LDA predicts that a neutral Ga_P center (site 1 of 2) in Ga4NP3 (Amm2) (32-atom supercell) has a calculated E_gap (HOMO-LUMO) of 0.000 eV.
PET-MAD-S 1.6 (machine-learned potential) gives ordered Sc0.5Al0.5N (P4/mmm) a K_0 of 216 GPa.
GGA-PBEsol gives ordered Al0.25In0.5Ga0.25As0.5P0.5 (Cmm2) a calculated band gap of 0.64 eV.
optB88-vdW predicts that the (100) InLu2Pd2 surface (P4/mbm) (7.6-Å-thick slab) (remark: doubtful: it includes the strain energy of another functional's geometry) has a surface energy of 1.52 J m-2.
GGA-PBE gives Ba3CdFe2O6 (C2/m) a ΔE_f of -1.83 eV atom⁻¹.
GGA-PBE predicts that the (010) surface of VMo3 (Cmmm) (8.8 Å film) has a DOS near E_F (about ±0.2 eV) of 0.851 states/eV per atom.
GGA-PBEsol predicts that the (11-20) BiNaSe2 surface (R3m) (9.8-Å-thick slab) has a ⟨d_NN⟩ of 2.708 Å, a slab thickness d between the centres of the outermost atoms of 8.242 Å and a shortest interatomic distance of 2.543 Å.
GGA-PBE predicts that Ti substituting for Hf in HfNbC2 (Pmmm) (under +0.8% of biaxial strain in the (100) plane ({110} on the underlying cubic axes), 1 in 8) has a DOS near E_F (about ±0.4 eV) of 0.291 states/eV per atom.
GGA-PBE gives ordered In0.6Ga0.4As (Cm) a cell length a of 14.07 Å, a lattice parameter b of 4.248 Å, a unit cell dimension c of 10.42 Å, a ρ_calc of 5.250 g/cm³, a ⟨d_NN⟩ of 2.565 Å and an angle β between the conventional lattice vectors a and c of 119.3 degrees.
GGA-PBEsol predicts that a Sb_Te center in STe2 (C2) (1 out of 16) has a cell length a of 7.065 Å, a lattice parameter b of 4.204 Å, a unit cell dimension c of 5.455 Å, an average distance from the dopant site to its nearest neighbor of 2.546 Å and a change in average atomic volume of -1.167 %.
HSE06@PBE gives a neutral Va_W center in Li2O6SnW (R3) (40-atom supercell) (remark: doubtful) a calculated largest eigenvalue gap in the neighborhood of the Fermi level of 1.636 eV.
GGA-PBE predicts that a neutral C interstitial in Ge7C (P-43m) (32-atom cell) has a maximum change in position of a host atom of 0.661 Å.
AM05 gives CsKSe (F-43m) a mean high-frequency relative permittivity of 3.453, a directionally averaged long-wavelength refractive index of 1.858 and a birefringence (n_e − n_o) of 0.000.
r²SCAN gives CoIn2Li3O6 (C2/m) an alloy formation enthalpy from the R-3m parent compounds LiCoO2 and LiInO2 of 35.88 meV atom⁻¹.
When bulk InSe (P63/mmc) is measured, the band gap is 1.34 eV (12 K, photoluminescence). LDA gives a sheet of beta-InSe (P63/mmc) (2 layers) a calculated lowest direct band-gap energy E_dir of 0.987 eV.
r²SCAN predicts that the (100) surface of TiW3 (C2/m) (13.4 Å film) has a ⟨d_NN⟩ of 2.688 Å, a slab thickness d between the centres of the outermost atoms of 11.15 Å and a shortest interatomic distance of 2.643 Å.
PBE+D3(BJ) predicts that a neutral Li_i center in As6BGa5 (P3m1) (48-atom supercell) has a maximum spin magnetic moment on a single atom of 0.105 Bohr magnetons.
LDA gives ZrTi3Si4 (Pm) a cell length a of 5.026 Å, a lattice parameter b of 3.635 Å and a unit cell dimension c of 6.557 Å.
GGA-PBEsol gives Sr4Hf3ZrO12 (P4/m) a ΔE_f of -3.48 eV atom⁻¹.
LDA predicts that a Mn_Cu center (site 1 of 2) in Cu2ZnGeSe4 (CZGSe) (I-4) (25% Mn-doped) has a total spin moment m_s of the cell of 4.094 Bohr magnetons and a maximum spin magnetic moment on a single atom of 3.489 Bohr magnetons.
GGA-PBE predicts that the (001) scheelite-type calcium tungsten oxide surface (11.5-Å-thick slab) has a calculated band gap of 3.97 eV.
GGA-PBE predicts that a neutral Cu interstitial in hexagonal GeSb4Te7 (P-3m1) (36-atom cell, from the pure elements) (remark: doubtful: it includes the strain energy of another functional's geometry) has a defect formation enthalpy ΔH_f of 0.96 eV.
rigid-ion Morse (force field) gives ScZnAlO4 (Imma) an atomic volume of 10.7 Å3/atom.
GGA-PBEsol predicts that a sheet of TaNb3S8 has a mean 2D Young's modulus of 93.92 N/m.
CHGNet 0.3.0 (machine-learned potential) gives the (11-20) ordered In0.5Ga0.5Sb0.5As0.5 surface (P3m1) (6.6-Å-thick slab) a surface energy of 0.18 J m-2.
r²SCAN predicts that the (10-10) Al2N3Y surface (P-3m1) (10.8-Å-thick slab) has a work function φ of 3.73 eV.
GGA-PBE predicts that a neutral Va_C center in CTaW (P3m1) (supercell size: 27 atoms, reference: pure elements) has a defect formation enthalpy ΔH_f of 1.99 eV.
As measured, Ba3Nb2O9Sr (P63/mmc) has a volume of 16.33 Å³/atom (diffraction). PW91 gives Ba3Nb2O9Sr (P-3m1) an atomic volume of 16.1 Å3/atom.
GGA-PBE gives a sheet of WSSe (R3m) (2 layers) (remark: doubtful) an ionization potential of 5.69 eV.
Experiment gives GaHO2 (Pnma) a band gap of 5.27 eV (film). HSE06@PBE predicts that the (010) α-GaHO2 surface (4.5-Å-thick slab) has a calculated band gap of 4.59 eV.
GGA-PBEsol gives NP3W2 (Cm) a ρ_calc of 9.188 g/cm³, a ⟨d_NN⟩ of 2.033 Å, a cell length a of 11.00 Å, a lattice parameter b of 3.199 Å, a unit cell dimension c of 5.642 Å and an angle β between the conventional lattice vectors a and c of 120.2 degrees.
optB88-vdW gives the (100) CoCuNi surface (Imm2) (4.9-Å-thick slab) a DOS near E_F (about ±0.2 eV) of 1.349 states/eV per atom, a spin polarization ratio near the Fermi energy of -76.07 % and a maximum spin magnetic moment on a single atom of 1.809 Bohr magnetons.